crystal & space group & case & theory & remark & result & experiment \\
\hline
ZrO2 & #137 & uniaxially strained by +3% along [110] & DFT (LDA) & - & strain energy 13.66 meV/atom; uniaxial normal stress (compression negative) 13.44 GPa & - \\
WO3 & #63 & uniaxially strained by +1.2% along [001] & DFT (r2SCAN) & - & maximum first-shell bond length around tungsten 2.086 Å; average Poisson strain -0.359 % & - \\
KV4Co3O12 & R-3 & - & PBE+U & - & mean atomic volume 10.4 Å³ per atom & - \\
MoTi2N3 & #164 & at 1.5 GPa & DFT-PBEsol & - & calculated bandgap 0.00 eV & - \\
AlB2PAs2 & #156 & - & MACE-MPA-0 (machine-learned potential) & - & elastic modulus C44 38.43 GPa; Poisson's ratio (Hill) 0.278; empirically predicted hardness HV 6.855 GPa; longitudinal sound velocity vl (polycrystalline) 6.094 km/s; polycrystalline shear wave velocity 3.377 km/s; Debye temperature from elastic constants 444.9 K & - \\
wurtzite SiGe & P63mc & +2.4% biaxial strain in the (10-10) plane & Tersoff (force field) & - & lowest zone-center optical phonon frequency (negative if imaginary) 126.7 cm⁻¹ & - \\
Fe2Li2PAs & #99 & under biaxial strain of +2% in the (110) plane & DFT-PBEsol & - & density of states N(E) averaged over approximately EF ± 0.2 eV 0.570 states/eV per atom; strain energy 5.579 meV/atom; ⟨σ∥⟩ (tension positive) 3.231 GPa & - \\
Co4NbTa & #187 & under biaxial strain of -1.6% in the (0001) plane & DFT-PBE & - & density of states N(E) averaged over approximately EF ± 0.4 eV 1.495 states/eV per atom; ⟨σ∥⟩ (tension positive) -6.396 GPa & - \\
CuPt-ordered In2PAs & - & (0001) biaxial strain, ε∥ = +3%, ε⊥ = 0 & PW91 & - & strain energy 19.36 meV/atom; ⟨σ∥⟩ (tension positive) 3.387 GPa & - \\
W4SeTe7 & #156 & uniaxially strained by -1% along [1-100] & rev-vdW-DF2 & - & mean atomic volume 24.7 Å³ per atom & - \\
NbTaY2O8 & #3 & at 8 GPa & PBE0@PBE & - & calculated smallest direct gap 6.623 eV & - \\
cubic AlCs3F6 & - & uniaxially strained by +1% along [110] & DFT-PBEsol & - & static dielectric constant ε0 12.3 & - \\
NbLiSe3 & #15 & - & DFT-PBE & doubtful: it includes the strain energy of another functional's geometry & enthalpy of formation -0.76 eV/atom & - \\
TaVO5 & Pnma & -2.4% biaxial strain in the (001) plane & PET-OMat-S+D3(BJ) (machine-learned potential) & - & mean atomic volume 16.5 Å³ per atom & unstrained TaVO5 (Pnma): volume = 16.19 Å³/atom (diffraction) \\
SnMgO2 & #74 & at 4 GPa & PBE+D3(BJ) & - & mean atomic volume 14.9 Å³ per atom & - \\
CoFe3Li4O8 & #166 & uniaxially strained by -0.5% along [0001] & PET-OMat-S (machine-learned potential) & - & mean atomic volume 9.1 Å³ per atom & - \\